r2SCAN+rVV10 predicts that KCdAs in P4/nmm (temperature: 300) has a κL along the highest-κ direction at 300 K (r2SCAN, BTE) of 2.46 W m⁻¹ K⁻¹, an isotopically pure average lattice thermal conductivity at 300 K (r2SCAN, BTE) of 2.09 W m⁻¹ K⁻¹, a four-phonon contribution to the total scattering rate of heat-carrying phonons at 300 K (BTE, r2SCAN) of 7.3 %, a Λ50 at 300 K (phonon BTE, r2SCAN) of 21.0 nm, a lattice contribution to the thermal conductivity along a at 300 K (Boltzmann transport, r2SCAN functional) of 2.46 W m⁻¹ K⁻¹ and a κ_lat,b (300 K, BTE, r2SCAN) of 2.46 W m⁻¹ K⁻¹.

r²SCAN gives ScRhTe in F-43m (temperature: 300) a κL along the highest-κ direction at 300 K (r2SCAN, BTE) of 13.13 W m⁻¹ K⁻¹, an isotopically pure average lattice thermal conductivity at 300 K (r2SCAN, BTE) of 13.38 W m⁻¹ K⁻¹, a four-phonon contribution to the total scattering rate of heat-carrying phonons at 300 K (BTE, r2SCAN) of 5.0 %, a Λ50 at 300 K (phonon BTE, r2SCAN) of 47.2 nm, a lattice contribution to the thermal conductivity along a at 300 K (Boltzmann transport, r2SCAN functional) of 13.13 W m⁻¹ K⁻¹ and a κ_lat,b (300 K, BTE, r2SCAN) of 13.13 W m⁻¹ K⁻¹.

r²SCAN gives CuIn₂AsTe₂ in I4̄m2 (temperature: 300) (remark: without scattering by electrons) a κL along the highest-κ direction at 300 K (r2SCAN, BTE) of 9.75 W m⁻¹ K⁻¹, an isotopically pure average lattice thermal conductivity at 300 K (r2SCAN, BTE) of 8.84 W m⁻¹ K⁻¹, a lattice contribution to the thermal conductivity along a at 300 K (Boltzmann transport, r2SCAN functional) of 9.75 W m⁻¹ K⁻¹, a κ_lat,b (300 K, BTE, r2SCAN) of 9.75 W m⁻¹ K⁻¹ and a κL along c at 300 K (r2SCAN-BTE) of 6.75 W m⁻¹ K⁻¹.

r2SCAN+rVV10 gives Cu₂CdSnTe₂S₂ in C2 (temperature: 300) a κL along the highest-κ direction at 300 K (r2SCAN, BTE) of 4.14 W m⁻¹ K⁻¹, an isotopically pure average lattice thermal conductivity at 300 K (r2SCAN, BTE) of 3.98 W m⁻¹ K⁻¹, a four-phonon contribution to the total scattering rate of heat-carrying phonons at 300 K (BTE, r2SCAN) of 17.3 %, a Λ50 at 300 K (phonon BTE, r2SCAN) of 101.7 nm, a lattice contribution to the thermal conductivity along a at 300 K (Boltzmann transport, r2SCAN functional) of 3.83 W m⁻¹ K⁻¹ and a κ_lat,b (300 K, BTE, r2SCAN) of 4.14 W m⁻¹ K⁻¹.

r²SCAN predicts that Rb₂Zn₅As₄ in Cmcm (temperature: 300) has a κL along the highest-κ direction at 300 K (r2SCAN, BTE) of 1.64 W m⁻¹ K⁻¹, an isotopically pure average lattice thermal conductivity at 300 K (r2SCAN, BTE) of 1.45 W m⁻¹ K⁻¹, a four-phonon contribution to the total scattering rate of heat-carrying phonons at 300 K (BTE, r2SCAN) of 7.0 %, a Λ50 at 300 K (phonon BTE, r2SCAN) of 25.8 nm, a lattice contribution to the thermal conductivity along a at 300 K (Boltzmann transport, r2SCAN functional) of 1.64 W m⁻¹ K⁻¹ and a κ_lat,b (300 K, BTE, r2SCAN) of 1.10 W m⁻¹ K⁻¹.

r2SCAN+rVV10 predicts that ZrPdSn in F-43m (temperature: 300) has a κL along the highest-κ direction at 300 K (r2SCAN, BTE) of 15.91 W m⁻¹ K⁻¹, an isotopically pure average lattice thermal conductivity at 300 K (r2SCAN, BTE) of 17.13 W m⁻¹ K⁻¹, a four-phonon contribution to the total scattering rate of heat-carrying phonons at 300 K (BTE, r2SCAN) of 5.0 %, a Λ50 at 300 K (phonon BTE, r2SCAN) of 47.2 nm, a lattice contribution to the thermal conductivity along a at 300 K (Boltzmann transport, r2SCAN functional) of 15.91 W m⁻¹ K⁻¹ and a κ_lat,b (300 K, BTE, r2SCAN) of 15.91 W m⁻¹ K⁻¹.

r²SCAN gives L12 DyAl₃ (temperature: 300) (remark: without scattering by electrons; metallic, and in good metals electrons carry most of the heat; the lattice part leaves out scattering by electrons, so may be too high) a κL along the highest-κ direction at 300 K (r2SCAN, BTE) of 12.02 W m⁻¹ K⁻¹, an isotopically pure average lattice thermal conductivity at 300 K (r2SCAN, BTE) of 12.15 W m⁻¹ K⁻¹, a lattice contribution to the thermal conductivity along a at 300 K (Boltzmann transport, r2SCAN functional) of 12.02 W m⁻¹ K⁻¹, a κ_lat,b (300 K, BTE, r2SCAN) of 12.02 W m⁻¹ K⁻¹ and a κL along c at 300 K (r2SCAN-BTE) of 12.02 W m⁻¹ K⁻¹.

r2SCAN+rVV10 gives stannite Cu₂CdSiTe₄ (temperature: 300) a κL along the highest-κ direction at 300 K (r2SCAN, BTE) of 5.43 W m⁻¹ K⁻¹, an isotopically pure average lattice thermal conductivity at 300 K (r2SCAN, BTE) of 5.11 W m⁻¹ K⁻¹, a four-phonon contribution to the total scattering rate of heat-carrying phonons at 300 K (BTE, r2SCAN) of 17.5 %, a Λ50 at 300 K (phonon BTE, r2SCAN) of 116.9 nm, a lattice contribution to the thermal conductivity along a at 300 K (Boltzmann transport, r2SCAN functional) of 5.43 W m⁻¹ K⁻¹ and a κ_lat,b (300 K, BTE, r2SCAN) of 5.43 W m⁻¹ K⁻¹.

As measured, Hg2GeTe4 (I-4) has a thermal conductivity of 1 W/(m K) (polycrystal, 323 K, less the electrons' part). r2SCAN+rVV10 gives Hg₂GeTe₄ in I4̄ (temperature: 300) a κL along the highest-κ direction at 300 K (r2SCAN, BTE) of 1.24 W m⁻¹ K⁻¹, an isotopically pure average lattice thermal conductivity at 300 K (r2SCAN, BTE) of 1.10 W m⁻¹ K⁻¹, a four-phonon contribution to the total scattering rate of heat-carrying phonons at 300 K (BTE, r2SCAN) of 17.0 %, a Λ50 at 300 K (phonon BTE, r2SCAN) of 58.1 nm, a lattice contribution to the thermal conductivity along a at 300 K (Boltzmann transport, r2SCAN functional) of 1.24 W m⁻¹ K⁻¹ and a κ_lat,b (300 K, BTE, r2SCAN) of 1.24 W m⁻¹ K⁻¹.

r2SCAN+rVV10 gives wurtzite-stannite Cu₂CdSiSe₄ (temperature: 300) a κL along the highest-κ direction at 300 K (r2SCAN, BTE) of 3.18 W m⁻¹ K⁻¹, an isotopically pure average lattice thermal conductivity at 300 K (r2SCAN, BTE) of 2.81 W m⁻¹ K⁻¹, a four-phonon contribution to the total scattering rate of heat-carrying phonons at 300 K (BTE, r2SCAN) of 15.4 %, a Λ50 at 300 K (phonon BTE, r2SCAN) of 131.0 nm, a lattice contribution to the thermal conductivity along a at 300 K (Boltzmann transport, r2SCAN functional) of 3.01 W m⁻¹ K⁻¹ and a κ_lat,b (300 K, BTE, r2SCAN) of 2.16 W m⁻¹ K⁻¹.

r²SCAN predicts that HgZnO₂ in R3̄m (temperature: 300) has a κL along the highest-κ direction at 300 K (r2SCAN, BTE) of 11.09 W m⁻¹ K⁻¹, an isotopically pure average lattice thermal conductivity at 300 K (r2SCAN, BTE) of 8.06 W m⁻¹ K⁻¹, a four-phonon contribution to the total scattering rate of heat-carrying phonons at 300 K (BTE, r2SCAN) of 9.2 %, a Λ50 at 300 K (phonon BTE, r2SCAN) of 24.3 nm, a lattice contribution to the thermal conductivity along a at 300 K (Boltzmann transport, r2SCAN functional) of 6.44 W m⁻¹ K⁻¹ and a κ_lat,b (300 K, BTE, r2SCAN) of 6.44 W m⁻¹ K⁻¹.

As measured, AgGaTe2 (I-42d) has a thermal conductivity of 1 W/(m K) (chalcopyrite, 300 K). r²SCAN predicts that AgGaTe2 in I-42d (temperature: 300) has a κL along the highest-κ direction at 300 K (r2SCAN, BTE) of 1.74 W m⁻¹ K⁻¹, an isotopically pure average lattice thermal conductivity at 300 K (r2SCAN, BTE) of 1.74 W m⁻¹ K⁻¹, a four-phonon contribution to the total scattering rate of heat-carrying phonons at 300 K (BTE, r2SCAN) of 23.7 %, a Λ50 at 300 K (phonon BTE, r2SCAN) of 69.9 nm, a lattice contribution to the thermal conductivity along a at 300 K (Boltzmann transport, r2SCAN functional) of 1.74 W m⁻¹ K⁻¹ and a κ_lat,b (300 K, BTE, r2SCAN) of 1.74 W m⁻¹ K⁻¹.

r2SCAN+rVV10 predicts that ZnInAsTe in R3m (temperature: 300) has a κL along the highest-κ direction at 300 K (r2SCAN, BTE) of 13.14 W m⁻¹ K⁻¹, an isotopically pure average lattice thermal conductivity at 300 K (r2SCAN, BTE) of 12.47 W m⁻¹ K⁻¹, a four-phonon contribution to the total scattering rate of heat-carrying phonons at 300 K (BTE, r2SCAN) of 15.0 %, a Λ50 at 300 K (phonon BTE, r2SCAN) of 201.3 nm, a lattice contribution to the thermal conductivity along a at 300 K (Boltzmann transport, r2SCAN functional) of 13.14 W m⁻¹ K⁻¹ and a κ_lat,b (300 K, BTE, r2SCAN) of 13.14 W m⁻¹ K⁻¹.

r²SCAN predicts that SrMg₂Sb₂ in P3̄m1 (temperature: 300) has a κL along the highest-κ direction at 300 K (r2SCAN, BTE) of 7.80 W m⁻¹ K⁻¹, an isotopically pure average lattice thermal conductivity at 300 K (r2SCAN, BTE) of 7.68 W m⁻¹ K⁻¹, a four-phonon contribution to the total scattering rate of heat-carrying phonons at 300 K (BTE, r2SCAN) of 11.8 %, a Λ50 at 300 K (phonon BTE, r2SCAN) of 45.1 nm, a lattice contribution to the thermal conductivity along a at 300 K (Boltzmann transport, r2SCAN functional) of 7.80 W m⁻¹ K⁻¹ and a κ_lat,b (300 K, BTE, r2SCAN) of 7.80 W m⁻¹ K⁻¹.